Benchmark for NH2TeF5 (P21)

Volume: calculated: rev-vdW-DF2 12.19 Å³/atom; r2SCAN+rVV10 11.72 Å³/atom; LDA 10.67 Å³/atom; PET-OMAD-S+D3(BJ) (machine-learned potential) 12.67 Å³/atom; r2SCAN+D4 12.09 Å³/atom; r2SCAN+D3(BJ) 11.65 Å³/atom | measured: 12.69 Å³/atom (160 K, diffraction)